Computed values

Formula & Symmetry & Case & experiment & Method & Remark & Result \\
\hline
PtLiF6 & R-3 & - & a = 5.027, c = 13.656 Å (299 K, synchrotron powder XRD) & PBE & - & unit cell dimension a 5.179 Å; unit-cell parameter c 13.68 Å \\
HfZrO4 & P21/m & (010) surface, 3.6 Å film & - & HSE06@PBE & - & electron affinity χ 1.84 eV \\
KRbSn2O3 & R-3m & - & - & PBEsol & doubtful & static dielectric constant ε_0 12.4 \\
W2TaN3 & P-6m2 & neutral missing Ta atom (VTa), 24 atoms/cell & - & PBE & - & density of states within about 0.4 eV of the Fermi energy 0.319 states/eV per atom \\
KRbHfCl6 & F-43m & - & - & SevenNet-0 (machine-learned potential) & - & volume 30.4 Å3/atom \\
ZnS & R3m & (11-20) surface, 5.8 Å film & - & PBE & - & specific surface energy 0.42 J m-2 \\
ScYN2(110) surface & P4/mmm & 11.7 Å thin film & - & PW91 & - & IP 3.21 eV \\
B27 titanium monosilicide(100) surface & - & 9.8 Å thin film & - & rev-vdW-DF2 & doubtful: it includes the strain energy of another functional's geometry & specific surface energy 2.57 J m-2 \\
ordered Zr0.5Ti0.5Si(100) surface & Pmn21 & 5.5 Å thin film & - & r²SCAN+SOC & - & density of states within about 0.2 eV of the Fermi energy 0.462 states/eV per atom \\
VSc5ZrTe2 & Amm2 & - & - & r2SCAN & - & ΔE_f -0.63 eV/atom \\
Nb2WCN2 & Amm2 & - & - & r2SCAN & - & volume 10.8 Å3/atom \\
Ga2AlP2As & Imm2 & - & - & PBE0@PBE & - & calculated direct band gap 2.975 eV \\
CrSb2 & Pnnm & (001) surface, 7.9 Å film & - & PBEsol & - & mean NN distance 2.638 Å; slab thickness between the outermost nuclei 6.307 Å; minimum distance between any two atoms 2.630 Å \\
Zr2HfCN2 & P-3m1 & Si-on-C substitution (SiC), 1 of 4 replaced & - & r2SCAN & - & energy of substitution 3.94 eV \\
GaAsP2Se6 & R3 & sheet, 4 layers & - & HSE06@PBE & - & calculated direct band gap 1.467 eV \\
PtNiSi2 & P4mm & (110) surface, 4.6 Å film & - & PBEsol & - & electron work function 5.01 eV \\
In2GaAl3P6 & P31m & - & - & GFN1-xTB (tight binding) & - & volume 23.0 Å3/atom \\
Al6P2As3Sb & Cm & - & - & PET-OMat-S+D3(BJ) (machine-learned potential) & - & elastic Debye temperature θ_D 389.6 K \\
B3N2P & Cm & neutral missing N atom (VN) (site 3 of 4), 36-atom cell, chemical potentials of the pure elements & - & PBE & doubtful: it includes the strain energy of another functional's geometry & defect formation enthalpy ΔH_f 2.62 eV \\
ordered Mg0.5Hg0.5Se0.5Te0.5(11-20) surface & P3m1 & 8.9 Å thin film & - & PBEsol & - & specific surface energy 0.22 J m-2 \\
ordered Hf0.25Zr0.25Ti0.5O2 & Cmm2 & - & - & LDA & - & unit cell dimension a 6.605 Å; lattice constant b 6.619 Å; unit-cell parameter c 6.137 Å \\
ordered Ge0.25Si0.75 & Pm & neutral missing Si atom (VSi) (site 1 of 9), supercell size: 24 atoms, chemical potential limit: Si-rich & - & PET-OMAD-S (machine-learned potential) & - & defect formation enthalpy ΔH_f 3.01 eV \\
CdTeMoO6 & P-421m & 2D sheet, 2 monolayers & - & optB88-vdW & - & electron effective mass m* 1.10 mₑ \\
ordered Sc0.5In0.5N & Amm2 & neutral missing In atom (VIn) (site 3 of 3), 24 atoms/cell & - & HSEsol & doubtful: the moment doesn't fit the electron count, so bands are partly filled on this k-mesh & calculated largest eigenvalue gap in the neighborhood of the Fermi level 0.781 eV; calculated energy gap between occupied and unoccupied states 0.000 eV; net spin magnetization integrated over the cell 1.748 Bohr magnetons; maximum spin magnetic moment on a single atom 0.266 Bohr magnetons \\
SiGe5P6 & - & 2D sheet & - & MACE-MPA-0 (machine-learned potential) & - & mixing energy relative to isostructural GeP and SiP sheets -2.350 meV atom⁻¹ \\
Zr2CS MAX phase & P63/mmc & neutral Zr-on-C antisite, 32-atom cell & - & r2SCAN & - & density of states within about 0.4 eV of the Fermi energy 0.300 states/eV per atom \\
ordered In0.75Ga0.25Te0.5Se0.5 & P3m1 & Cl-on-Se substitution (ClSe) (next to 3 Ga), 1 of 8 replaced & - & r²SCAN+D3(BJ) & doubtful & net spin magnetization integrated over the cell 0.148 Bohr magnetons; maximum spin magnetic moment on a single atom 0.012 Bohr magnetons \\
4H-SiC & P63mc & (10-10) surface, 10.7 Å film, hydrogen-capped & - & WC & - & electron affinity χ 2.49 eV \\
lithium cuprate & Immm & - & formation enthalpy = -780.6 kJ/mol, or -1.618 eV/atom (powder, 298 K, HCl solution calorimetry at room temperature) & PBE & - & ΔE_f -1.39 eV/atom \\
ordered In0.25Ga0.25Al0.5P & P3m1 & neutral P-on-In antisite (PIn), 32-atom cell, chemical potentials of the pure elements & - & PET-OMat-S (machine-learned potential) & - & defect formation enthalpy ΔH_f 1.64 eV \\
ordered Ba0.5Sr0.5RuO3 & Amm2 & - & - & r2SCAN & - & density of states within about 0.4 eV of the Fermi energy 0.575 states/eV per atom \\
ordered Hf0.5Ti0.5Si1.5Ge0.5 & Cm & neutral missing Ti atom (VTi) (site 2 of 2), 24 atoms/cell & - & BLYP & - & density of states within about 0.4 eV of the Fermi energy 0.306 states/eV per atom \\